First-principles data

compound  theory  ΔE_f [eV atom⁻¹]  experiment
B33 ZrNi  HSE06+D3  -0.47  formation enthalpy = -97.1 kJ/mol (powder, calorimetry)
C14 HfMn2  HSEsol  -0.01  formation enthalpy = -61 kJ/mol, or -0.21 eV per atom (give or take 0.021, by direct synthesis calorimetry)